{"formula": "zinc blende ZnTe", "measured": "band gap 2.25 eV (sphalerite, at Γ)", "xc": "HSE", "calculated band gap [eV]": 2.25}
{"formula": "Cs2P2SO5", "sg": "No. 44", "case": "(001) plane strained biaxially by +1%", "xc": "HISS", "calculated band gap [eV]": 6.27}
{"formula": "Cd2Zn3Te5", "sg": "I-4m2", "xc": "PET-OMat-S (machine-learned potential)", "min. optical phonon freq. at Γ (imag. as negative) [cm^-1]": 33.30, "directionally averaged lattice thermal conductivity κL at 300 K [W m-1 K-1]": 5.296, "basal-plane (⊥ c) lattice thermal conductivity at T = 300 K [W m-1 K-1]": 5.992, "isotopically pure lattice thermal conductivity κ_pure at 300 K, averaged over x, y and z [W m-1 K-1]": 5.401}
{"formula": "magnesium orthovanadate", "sg": "No. 64", "case": "(100) plane strained biaxially by +0.5%", "measured": "unstrained Mg3V2O8 (Cmce): optical gap 3.85 eV (fundamental absorption boundary, optical absorption)", "xc": "HSE", "calculated band gap [eV]": 4.95}
{"formula": "Heusler NbRu2Al", "case": "uniaxial strain ε = -1.6% along [001]", "xc": "r²SCAN", "min. optical phonon freq. at Γ (imag. as negative) [cm^-1]": 207.4}
{"formula": "InSbSSe2", "sg": "No. 156", "xc": "rVV10", "formation energy from the elements [eV per atom]": -0.42}
{"formula": "Ag2ZnIn", "sg": "No. 65", "xc": "GGA-PBEsol", "remark": "without LO-TO splitting", "highest optical phonon frequency at Γ [cm^-1]": 177}
{"formula": "4H-SiC", "sg": "P63mc", "case": "at 5 GPa", "measured": "SiC (R3m) at ambient pressure: volume 10.33 Å³/atom (diffraction)", "xc": "MEAM (force field)", "mean atomic volume [Å³/atom]": 10.1}
{"formula": "MgZnO2", "sg": "No. 59", "measured": "MgZnO2 (alloy, P63mc): band gap 4.5 eV (film)", "xc": "MGGAC", "calculated minimum vertical band gap [eV]": 3.919}
{"formula": "CaZnSiTe4", "sg": "I-4", "xc": "AM05", "remark": "doubtful", "hole effective mass (harmonic mean over directions) [m_e]": 1.463}
{"formula": "Ta2Nb4CN2", "sg": "No. 5", "xc": "GGA-PBEsol", "min. optical phonon freq. at Γ (imag. as negative) [cm^-1]": 136.1, "electron-phonon coupling constant λ": 0.288, "electron MFP at 300 K [nm]": 8.120}
{"formula": "double perovskite barium zinc tungstate", "case": "(110) plane strained biaxially by +2.4%", "measured": "unstrained Ba2ZnWO6 (Fm-3m): volume 13.37 Å³/atom (diffraction)", "xc": "r²SCAN", "mean atomic volume [Å³/atom]": 13.8}
{"formula": "NiAgTe", "sg": "No. 129", "xc": "GGA-PBEsol", "in-plane ρλ product [10⁻¹⁶ Ω m²]": 12.55, "c-axis resistivity scaling figure of merit (ρ0λ) [10⁻¹⁶ Ω m²]": 15.26, "Poisson's ratio νH in the Hill approximation": 0.400, "vL (polycrystal) [km/s]": 3.714, "vt (polycrystal) [km/s]": 1.518, "θD from elastic constants [K]": 195.4}
{"formula": "WRuN", "sg": "C2/m", "xc": "HSE", "remark": "doubtful: it includes the strain energy of another functional's geometry", "formation energy from the elements [eV per atom]": 0.12}
{"formula": "Sr2Cu3AgTe4", "sg": "C222", "xc": "r2SCAN0", "calculated band gap [eV]": 2.13}
{"formula": "CdZnS2", "sg": "No. 115", "xc": "optPBE-vdW", "mean atomic volume [Å³/atom]": 23.2}
{"formula": "Mg3Cd2HgTe6", "sg": "No. 156", "xc": "PET-MAD-S 1.6 (machine-learned potential)", "formation energy from the elements [eV per atom]": -0.77}
{"formula": "Ag3Zn5", "sg": "Cmmm", "xc": "r²SCAN", "bulk resistivity at room temperature [μΩ cm]": 5.9}
{"formula": "zinc-blende ZnSe", "sg": "F-43m", "case": "+3.38% shear strain between [110] and [001]", "measured": "ZnSe (F-43m): band gap 2.7 eV (p-type)", "xc": "HSE", "calculated band gap [eV]": 2.32}
{"formula": "GaAlP2", "sg": "I-42d", "case": "+1.5% biaxial strain in the (001) plane", "xc": "MACE-MPA-0 (machine-learned potential)", "mean atomic volume [Å³/atom]": 21.1}
{"formula": "Mo4Sn3PbO16", "sg": "No. 146", "xc": "GGA-PBEsol", "formation energy from the elements [eV per atom]": -1.81}
{"formula": "AlBNP", "sg": "No. 25", "case": "uniaxial strain ε = -1.2% along [001]", "xc": "HISS", "calculated band gap [eV]": 0.00}
{"formula": "CoNi3Cu2Sn2", "sg": "No. 69", "xc": "r²SCAN", "unit cell dimension a [angstrom]": 7.079, "b [angstrom]": 7.600, "unit cell dimension c [angstrom]": 7.651, "volumetric mass density [g/cc]": 9.673, "⟨dNN⟩ [angstrom]": 2.597, "shortest bond length from Ni to its first coordination sphere [angstrom]": 2.597}
{"formula": "In3Ga3Sb2P4", "sg": "No. 8", "xc": "r²SCAN", "unit cell dimension a [angstrom]": 15.59, "b [angstrom]": 4.152, "unit cell dimension c [angstrom]": 9.834, "volumetric mass density [g/cc]": 4.989, "⟨dNN⟩ [angstrom]": 2.473, "conventional-cell β [°]": 105.6}
{"formula": "Ni4PtAl5", "sg": "P4/mmm", "xc": "HSE", "calculated band gap [eV]": 0.00}
{"formula": "Cd2Hg3Se5", "sg": "No. 160", "xc": "MS-B86bl", "formation energy from the elements [eV per atom]": -0.33}
{"formula": "KGeP", "sg": "No. 160", "xc": "GGA-PBEsol", "θD from elastic constants [K]": 328.4}
{"formula": "VInF3", "sg": "No. 221", "case": "(111) plane strained biaxially by -1%", "xc": "r²SCAN", "maximum zone-centre phonon frequency ω_max of the modelled cell [cm^-1]": 503.8, "largest on-site spin moment [μ_B]": 2.409, "strain energy Es [meV atom⁻¹]": 0.689, "mean biaxial stress (tension positive) [GPa]": -0.757}
{"formula": "Ag2CdSnSTe3", "sg": "Cm", "xc": "PET-OMat-S (machine-learned potential)", "mean atomic volume [Å³/atom]": 32.2}
{"formula": "V4Ni", "sg": "No. 12", "case": "at the lattice parameters of V4Rh", "xc": "r²SCAN", "⟨dNN⟩ [angstrom]": 2.498, "mean distance between the nickel site and the 14 closest atoms [angstrom]": 2.763}
{"formula": "Sc2InAlN4", "sg": "No. 156", "xc": "AM05", "calculated band gap [eV]": 1.84}
{"formula": "Si3Ge2Sn", "sg": "No. 156", "case": "-2.4% axial strain along [0001] at fixed cross-section", "xc": "GFN1-xTB (tight binding)", "strain energy Es [meV atom⁻¹]": 6.405, "uniaxial stress (tension positive) [GPa]": -3.502}